Calculated properties

DFT-HSE06 run on KCO2 (Pbam) finished: calculated E_gap = 4.47 eV
PET-OMat-S (machine-learned potential) run on Pd2Ge (P6_3/mmc) finished: formation energy = -0.41 eV per atom
PBE0@PBE run on MoSSe, sheet (remark: doubtful) finished: IP = 6.56 eV
DFT-r2SCAN run on Ag5CuSn2 (Pmm2), -1% uniaxial deformation along [010] finished: lattice parameter along the a axis = 4.741 Å, cell parameter along the b axis = 5.836 Å, unit-cell edge length c = 5.218 Å, density = 9.664 g/cm^3, average nearest-neighbour interatomic distance = 2.876 Å, shortest center-to-vertex distance in the Sn coordination polyhedron = 2.883 Å
PET-OMat-S (machine-learned potential) run on Ag6SiMoO8 (R3), +0.75% biaxial strain parallel to (10-10) finished: energy relative to the unstrained structure = 0.335 meV per atom, mean in-plane stress (negative in compression) = 0.427 GPa
AM05 run on HfZrN2 (P-6m2), P-6m2 configuration, 17% heteroatomic pairs finished: cell volume per atom = 11.5 Å3/atom
PET-OMat-S+D3(BJ) (machine-learned potential) run on BiSb3Se2Te4 (Pm) finished: formation energy = -0.19 eV per atom
DFT-PBEsol run on ZrTiVN3 (P3m1) finished: density of states within about 0.2 eV of the Fermi energy = 0.494 states/eV per atom
DFT-PBEsol run on Ga3AlAs4 (Pc) finished: formation energy = -0.34 eV per atom
DFT (LDA) run on rock-salt SrTe (Fm-3m), +0.8% biaxial strain in the (001) plane finished: lowest ω_opt(Γ) (< 0 if imaginary) = 118.3 cm⁻¹
optB88-vdW run on Sn2GeSeTe2 (P-3m1) finished: formation energy = -0.29 eV per atom
DFT-r2SCAN run on B20 ruthenium monosilicide finished: isotropic shear modulus μ (Hill approximation) = 113.3 GPa, Hill-averaged Young's modulus = 290.6 GPa, single-crystal elastic constant C11 = 323.1 GPa, single-crystal elastic constant C12 = 171.5 GPa, single-crystal elastic constant C44 = 148.4 GPa
PET-OMAD-S (machine-learned potential) run on TaSbO5 (I4mm), external pressure of 2.5 GPa finished: cell volume per atom = 18.1 Å3/atom
r2SCAN0 run on TiWO5 (Pm), at 7.5 GPa finished: calculated minimum direct band gap = 3.421 eV
DFT-PBE run on HgZn5S6 (P3m1) finished: harmonic mean of the directional hole effective masses = 0.490 m0
DFT-r2SCAN run on WReS4, two-dimensional (2D) nanosheet, uniaxially strained in-plane by -2%, normal to a shortest lattice vector finished: E_vac − EF = 4.34 eV
MACE-MPA-0 (machine-learned potential) run on Rb2NiO2 (I4/mmm) finished: cell volume per atom = 23.7 Å3/atom; vs lab value: volume 22.82 Å³/atom (diffraction)
r2SCANh run on LT-TiPtGe, +0.8% uniaxial deformation along [001] finished: calculated minimum direct band gap = 2.488 eV
HSE06@PBE run on Ge3Si3N8 (P-6), -0.5% uniaxial deformation along [0001] finished: calculated E_gap = 4.77 eV
DFT-PBE run on TiGeSi (F222), -0.5% biaxial strain parallel to (001) finished: cell volume per atom = 15.1 Å3/atom
DFT-PBE run on WMo3S3Te5 (Pm) (remark: doubtful: it includes the strain energy of another functional's geometry) finished: formation energy = -0.44 eV per atom
DFT-PBEsol run on Pd3Ge2 (P-6m2) finished: cell volume per atom = 16.1 Å3/atom
MACE-MPA-0+D3(BJ) (machine-learned potential) run on Cd2AsBr (P3m1), +0.5% biaxial strain parallel to (0001) finished: lowest ω_opt(Γ) (< 0 if imaginary) = 26.21 cm⁻¹
PBE+D3(BJ) run on WMoS2Se2 (Pm) (remark: doubtful) finished: electron effective mass = 0.57 m0